{"formula": "orthorhombic Rb₂Zn₃SiP₄", "sg": "No. 72", "xc": "r²SCAN+rVV10", "volume [Å³ per atom]": 22.1}
{"formula": "melilite-type Sr₂ZnGe₂O₇", "xc": "r²SCAN+rVV10", "volume [Å³ per atom]": 14.6, "measured": "volume 14.75 Å³/atom (diffraction)"}
{"formula": "rhombohedral TeO₃", "sg": "No. 167", "xc": "rev-vdW-DF2", "volume [Å³ per atom]": 11.8, "measured": "volume 11.27 Å³/atom (diffraction)"}
{"formula": "Sr3CaO4", "sg": "Pm-3m", "xc": "HSE06", "volume [Å³ per atom]": 16.4}
{"formula": "cubic MgIn₅O₈", "sg": "No. 216", "xc": "r²SCAN", "volume [Å³ per atom]": 13.5}
{"formula": "tetragonal ordered CuIn₀.₅Ga₀.₅Te₂", "sg": "No. 121", "xc": "r²SCAN", "volume [Å³ per atom]": 28.8}
{"formula": "CaSnF6", "sg": "Fm-3m", "xc": "r²SCAN", "volume [Å³ per atom]": 18.7}
{"formula": "Sr3Hg2", "sg": "P4/mbm", "xc": "r²SCAN", "volume [Å³ per atom]": 36.4}
{"formula": "orthorhombic Bi₃InO₆", "sg": "No. 36", "xc": "r²SCANh", "volume [Å³ per atom]": 15.9}
{"formula": "orthorhombic BaMgTe₂", "sg": "No. 62", "xc": "r²SCAN+rVV10", "volume [Å³ per atom]": 36.3}
{"formula": "orthorhombic Ca₅Al₂Sb₆", "sg": "No. 55", "xc": "r²SCAN", "volume [Å³ per atom]": 29.3}
{"formula": "monoclinic K₂AsTe₃", "sg": "No. 14", "xc": "r²SCAN+rVV10", "volume [Å³ per atom]": 37.6}
{"formula": "rhombohedral CdSn₂As₂", "sg": "No. 166", "xc": "r²SCAN+rVV10", "volume [Å³ per atom]": 25.0}
{"formula": "RbCuHfTe3", "sg": "P21/m", "xc": "r²SCAN", "volume [Å³ per atom]": 32.1}
{"formula": "monoclinic KNbO(P₂O₇)", "sg": "No. 14", "xc": "r²SCAN", "volume [Å³ per atom]": 15.0, "measured": "volume 14.96 Å³/atom (diffraction)"}
{"formula": "rhombohedral Sb₁₆Se₃", "sg": "No. 166", "xc": "r²SCAN+rVV10", "volume [Å³ per atom]": 29.8}
{"formula": "tetragonal TlSr₄O₅", "sg": "No. 87", "xc": "r²SCAN+rVV10", "volume [Å³ per atom]": 16.8}
{"formula": "monoclinic CaSc₂Te₄", "sg": "No. 12", "xc": "r²SCAN+rVV10", "volume [Å³ per atom]": 31.2}
{"formula": "orthorhombic Rb₂SnO₃", "sg": "No. 63", "xc": "HSEsol", "volume [Å³ per atom]": 18.6}
{"formula": "orthorhombic TaRhGa", "sg": "No. 62", "xc": "r²SCAN", "volume [Å³ per atom]": 15.4}
{"formula": "monoclinic ordered CuInTe₀.₅S₁.₅", "sg": "No. 5", "xc": "HSE06", "volume [Å³ per atom]": 23.6}
{"formula": "orthorhombic CsNbWO₆", "sg": "No. 46", "xc": "r²SCAN", "volume [Å³ per atom]": 15.8}
{"formula": "GeSiS4", "sg": "I-4", "xc": "r²SCAN+rVV10", "volume [Å³ per atom]": 22.5}
{"formula": "trigonal Rh₂Cu", "sg": "No. 164", "xc": "r²SCAN", "volume [Å³ per atom]": 13.1}
{"formula": "rhombohedral CdAlBiTe", "sg": "No. 160", "xc": "HSE06+D3", "volume [Å³ per atom]": 31.8}
{"formula": "tetragonal Fe₄RhSi", "sg": "No. 123", "xc": "r²SCAN", "volume [Å³ per atom]": 11.9}
{"formula": "cubic ordered GaAs₀.₈₇₅P₀.₁₂₅", "sg": "No. 216", "xc": "HSE06", "volume [Å³ per atom]": 22.6}
{"formula": "zinc-blende ZnPo", "xc": "HSE06", "volume [Å³ per atom]": 32.1, "measured": "volume 31.39 Å³/atom (diffraction)"}
{"formula": "tetragonal Ca₂Co₄Ge₃P", "sg": "No. 99", "xc": "r²SCAN", "volume [Å³ per atom]": 15.5}
{"formula": "monoclinic Ag₂HgSnTeS₃", "sg": "No. 8", "xc": "r²SCAN", "volume [Å³ per atom]": 26.6}
{"formula": "orthorhombic Sr₂SiO₄", "sg": "No. 74", "xc": "r²SCAN", "volume [Å³ per atom]": 14.4}
{"formula": "monoclinic SrGe₄O₉", "sg": "No. 5", "xc": "r²SCAN", "volume [Å³ per atom]": 12.5, "measured": "SrGe4O9 (P321): volume 12.60 Å³/atom (293 K, diffraction)"}